First-principles data

InGa4P4As [Cm], (010) surface, 7.9 Å film by r2SCAN => calculated min. direct gap 1.693 eV
cubic ordered Si0.5Sn0.5(110) surface [I2_13], 10.1 Å film, hydrogen-capped by HSE06 => calculated min. direct gap 0.526 eV
orthorhombic O2Te [Fdd2] by HSE06 => calculated min. direct gap 5.270 eV [expt.: O2Te (alpha-O2Te (paratellurite), P41212): smallest direct gap 3.79 eV (powder, diffuse reflectance spectroscopy)]
BaZnOS [Pca21], (100) surface, 12.5 Å film by HSE06 => calculated min. direct gap 3.152 eV
monoclinic BCuSSe(010) surface [Cc], 3.6 Å film by HISS => calculated min. direct gap 3.290 eV
triclinic Bi2F12Zn [P-1] by HISS+SOC => calculated min. direct gap 5.219 eV
antifluorite K2Po(111) surface, 9.6 Å film by TASK (remark: doubtful: the result may have an error that comes from the set-up or the analysis) => calculated min. direct gap 3.356 eV
Cu2ZnSnSeTe3 [Cm], (010) surface, 4.2 Å film by r2SCAN => calculated min. direct gap 1.048 eV
trigonal Br6CdSbTl(11-20) surface [P312], 14.3 Å film by PBEsol => calculated min. direct gap 2.782 eV
orthorhombic MgPb2SSe2(100) surface [Imm2], 10.2 Å film by HSE06 => calculated min. direct gap 0.804 eV
tetragonal ordered In0.75Ga0.25P(100) surface [I-42m], 14.4 Å film by PBEsol => calculated min. direct gap 1.207 eV [expt.: In0.75Ga0.25P (P63mc): band gap 1.6 eV (nanostructure, 10 K, photoluminescence assigned to band-to-band emission)]
tetragonal HfO2(101) surface, 14.6 Å film by PBEsol => calculated min. direct gap 4.304 eV [expt.: bulk HfO2 (monoclinic, P21/c): smallest direct gap 5.61 eV (powder, 300 K, diffuse reflectance)]
monoclinic BiTe2 [C2/m] by optB86b-vdW => calculated min. direct gap 0.307 eV
AuAlS2 [C2/c], (001) surface, 5.8 Å film by HSE06 => calculated min. direct gap 3.021 eV
rhombohedral GeSi5(10-11) surface [R32], 11.1 Å film, hydrogen-capped by SCAN => calculated min. direct gap 1.804 eV
monoclinic Br6InRh [C2], ultrathin sheet, 1 layer by vdW-DF-cx => calculated min. direct gap 1.820 eV
BaSF [C2/m], (100) surface, 5.9 Å film by PBEsol => calculated min. direct gap 1.976 eV [expt.: bulk BaSF (C2/m): band gap 2.7 eV (optical reflectance)]
BiInSb2Se6 [Cm], sheet, 1 layer by HSE06+D3 => calculated min. direct gap 1.642 eV, directionally averaged hole effective mass (harmonic mean) 0.769 m_0
monoclinic Ba2Li2S5Zr [C2/m] by HISS+SOC => calculated min. direct gap 2.650 eV, directionally averaged hole effective mass (harmonic mean) 0.676 m_0
CsRb2MgBr5 [Immm], (100) surface, 7.9 Å film by LDA => calculated min. direct gap 2.787 eV
monoclinic AsNaS2 [C2/c] by HSE12 => calculated min. direct gap 2.507 eV [expt.: AsNaS2 (P21/c): band gap 2.23 eV]
monoclinic Ga4In2S3Te3 [Cm] by r²SCAN+D3(BJ)-ATM => calculated min. direct gap 1.568 eV
Mg2ZnO3 [Cmmm] by GW (G0W0 from PBE) => calculated min. direct gap 5.160 eV
MgZn5Se4Te2 [P31m] by PBEsol => calculated min. direct gap 1.260 eV